Calculated properties

With r²SCAN, we obtain for NiSi3P4 (I-42m) a V/N of 17.3 Å³/atom. Measurements on NiSi3P4 (I-42m) find a volume of 17.22 Å³/atom (diffraction).
With r²SCAN, we obtain for the (001) surface of TaWReC2N (Amm2) a surface energy γ of 2.21 J/m².
Calculations on Be2CaN10OP4Y2 (P4bm) with r²SCAN yield a net magnetic moment μ of 0.00 μB/atom.
Calculations on the cesium copper telluride CsCuTe (P213) with r²SCAN+rVV10 yield an energy relative to competing phases of 79 meV per atom.
With r²SCAN, we obtain for a neutral Sn monovacancy (VSn) in Hf4Pt4InSn3 intermetallic (P-43m) a net magnetic moment of the vacancy supercell relative to the pristine supercell of 0.00 μ_B.
With r²SCAN+U+rVV10, we obtain for the lithium nickel tantalum oxide Li3Ni3TaO7 (R3) a formation energy from the elements of -2.08 eV/atom.
Calculations on the GeSc2Se(010) surface (Cmcm) with r²SCAN yield an oxygen adsorption energy calculated with the r²SCAN functional of 0.08 eV.
With r²SCAN+U, we obtain for the nickel molybdenum oxide NiMo2O7 (P21) a ρ of 3.64 g/cm^3 and an energy relative to competing phases of 53 meV per atom.
With RPBE, we obtain for a (110)-oriented surface of scandium nickel silicide ScNi4Si (Cmmm) (remark: on the ScNi side of (110), nearest to Ni) a RPBE activation energy for N2 dissociation from the gas phase of 0.29 eV, a dissociation barrier of adsorbed N2 (RPBE) of 1.53 eV, a DFT-RPBE transition state energy for dissociative chemisorption of N2 of 0.29 eV and a RPBE dissociative adsorption energy of N2 (adjacent fragments) of -0.62 eV.
With r²SCAN, we obtain for TbNiZn (Pnma) (remark: 4f moments left out) a net magnetic moment μ of 0.00 μB/atom.
With GGA-PBEsol, we obtain for W5Re2C7 (Amm2) a G of 307 GPa and a modulus of elasticity in tension of 741 GPa.
Calculations on FeLaMoO6Sr (P21) with r²SCAN yield a largest atom-resolved magnetic moment of 3.67 μ_B, a net magnetization of 0.28 T, a Fermi-level spin polarization magnitude of 100 % and an energy change from FM to the most stable non-FM ordering of 8 meV per magnetic atom.
With the study of adsorption in the RPA (on RPBE's orbitals and r²SCAN's structures), we obtain for a (0001)-oriented surface of iridium selenide IrSe2 (P-3m1) (sites: 1) an adsorption energy ΔE_ads of H at the random-phase approximation (RPA) level of 0.02 eV.
Calculations on Cs2SrCaI6 (P21/c) with PBEsol ΔSCF, scaled to measurement yield an est. first 4f-to-5d transition energy of Ce(III) in absorption of 3.46 eV.
With r²SCAN+rVV10, we obtain for ordered InSb0.75P0.25 (Pmm2) a net magnetic moment μ of 0.00 μB/atom.
With r²SCAN, we obtain for BaK3O12Ta2W2 (Pn-3m) a V/N of 12.7 Å³/atom.